First-principles data

mBEEF predicts that cubic CdSe (space group F-43m) (-1% uniaxial strain along [110]) has a volume per atom of 29 Å3/atom. Experimentally, unstrained CdSe (P63mc) has a volume of 28.05 Å³/atom (diffraction). r²SCAN+rVV10 predicts that NaFePb2O6 (space group R3) has a largest local magnetic moment (spin contribution) of 2.232 μB.